When tetragonal La2FeAlO6 (P4/mmm, #123) is calculated with WC, the density of states within about 0.2 eV of the Fermi energy is 0.272 states/eV per atom and the near-E_F spin polarization is -57.26 %.
When hexagonal AuInO2 (P6_3/mmc, #194) is calculated with r2SCAN (remark: doubtful: it includes the strain energy of another functional's geometry), the formation energy from the elements is -1.2 eV atom⁻¹.
We ran PBE+U on monoclinic Nb2WHfO8 (C2/m, #12) and found that its calculated band gap is 0.0 eV.
We ran PW91 on CO2 (P42/mnm) and found that its formation energy from the elements is 0.1 eV atom⁻¹.
We ran GW (G0W0 from PBE) on hexagonal gallium(III) nitride (GaN) (P6_3/mmc, #194) and found that its calculated band gap is 2.3 eV. Experimentally, GaN (P63mc) has a band gap of 3.34 eV.
We ran LDA on cubic PtNiSi (F-43m, #216) and found that its volume is 14 Å³ per atom.
When triclinic Mg4SnGeSi2O12 (P1, #1) (biaxially strained by +2% in the (100) plane, cell otherwise fixed) is calculated with rigid-ion Morse (force field) (remark: doubtful: it relaxed to a cell whose proportions differ from the given one's by over 8%), the average in-plane normal stress (+ tensile, − compressive) is 3.031 GPa.
We ran vdW-DF-cx on MgSn5O6 (P4mm) (+0.75% biaxial strain in the (001) plane) and found that its electron band mass is 0.37 mₑ.
We ran r2SCAN on rock-salt hafnium mononitride (Fm-3m, #225) and found that its density of states within about 0.2 eV of the Fermi energy is 0.296 states/eV per atom, its average Fermi velocity is 11.13 10⁵ m/s, its polycrystalline shear modulus in the Voigt-Reuss-Hill approximation is 169.0 GPa, its Hill-averaged Young's modulus is 425.1 GPa, its C11 is 633.0 GPa and its C12 is 121.7 GPa. Measurements on it find a shear modulus of 174 GPa (rock salt), a Young's modulus of 420 GPa (ceramic, 298 K, 5% porosity), a C11 of 679 GPa (295 K, neutron scattering) and a C12 of 119 GPa (295 K, neutron scattering).
We ran PBE+D3(BJ) on monoclinic Sb4Se3SI4 (Pm, #6) ([100] axis strained uniaxially by -1%) and found that its electron band mass is 0.32 mₑ.
When Hf2NiCu (Amm2) (+1.6% biaxial strain in the (010) plane) is calculated with PBEsol (remark: doubtful: the average over energy may be far from the value at the Fermi level itself, and can even change the other way), the density of states within about 0.2 eV of the Fermi energy is 0.979 states/eV per atom.
We ran PBEsol on a sheet of PbO and found that its calculated band gap is 2.7 eV.